Calculated properties

InMnOSe (P4/nmm) was studied in DFT (PBEsol), where its enthalpy of formation equals -0.6 eV/atom.
Within PET-OMAD-S (machine-learned potential), cubic ScHfAl₄ (F4̄3m, No. 216) is found to have an enthalpy of formation of -0.5 eV/atom.
Within DFT (r2SCAN), rhombohedral Ga₂Al₂B₃As₇ (R3m, No. 160) (ε_biax = +1.5% in the (0001) plane) is found to have a strain energy of 5.056 meV/atom and a direction-averaged in-plane stress σip (positive for tension) of 2.799 GPa.
Within rMS-RPBEl, tetragonal Rb₂CoF₄ (I4/mmm, No. 139) (FM) is found to have a net magnetization of 0.4 μ_B/atom.
Within hybrid DFT (HSE06), tetragonal Cu₃BS₄ (I4̄2m, No. 121) is found to have a density of states N(E) averaged over approximately EF ± 0.2 eV of 0.510 states/eV per atom.
Within DFT (PBEsol), rock-salt LuBi (Fm3̄m, No. 225) (uniaxially strained by -1.5% along [001], zero transverse strain) is found to have a lowest zone-center optical phonon frequency (negative if imaginary) of 119.9 cm⁻¹.
Within SG4, K2BaIrO5 (Immm) (-0.5% biaxial strain in the (001) plane) is found to have a theoretical electronic band gap of 0.0 eV.
Within hybrid DFT (HSE06), cubic IrIn₄ (Im3̄m, No. 229) is found to have a volume per atom of 24 Å³ per atom.
AgCN (R3m) (+1% biaxial strain in the (11-20) plane, other dimensions held) was studied in GLLB-SC (remark: doubtful), where its CBM effective mass equals 0.82 mₑ.
TaW3S8 (P-6m2) was studied in GFN1-xTB (tight binding) (remark: doubtful: it relaxed to a cell whose proportions differ from the given one's by over 8%; without LO-TO splitting), where its highest optical phonon frequency at Γ equals 448 cm⁻¹.
tetragonal PtCo₃Al₄ (P4/mmm, No. 123) was studied in SCAN, where its theoretical electronic band gap equals 0.0 eV.
monoclinic VPO₅ (C2/c, No. 15) was studied in DFT-LDA (remark: doubtful: it includes the strain energy of another functional's geometry), where its relative total energy (P4/nmm phase taken as zero) equals 21.79 meV/atom.
trigonal ordered Cd₀.₅Zn₀.₅S₀.₇₅Se₀.₂₅ (P3m1, No. 156) was studied in PET-MAD-S 1.6 (machine-learned potential), where its enthalpy of formation equals -0.9 eV/atom.
monoclinic Cu₂GeSe₃ (Cm, No. 8) was studied in PBEsol+D3(BJ) (remark: doubtful: it includes the strain energy of another functional's geometry), where its enthalpy of formation equals -0.1 eV/atom. As measured, Cu2GeSe3 (Cc) has a formation enthalpy of -173.9 kJ/mol (powder, 298 K, EMF with a solid Cu+ electrolyte).
orthorhombic Ba₈Cu₃Au₃Zn₂ (Fmm2, No. 42) (Fmm2 ordering, 100% unlike pairs) was studied in PET-OMat-S (machine-learned potential), where its enthalpy of formation equals -0.3 eV/atom.
triclinic C₁₀H₆Cl₂N₂S₂ (P1̄, No. 2) (at 3 GPa) was studied in DD-RSH-CAM, where its theoretical electronic band gap equals 4.2 eV.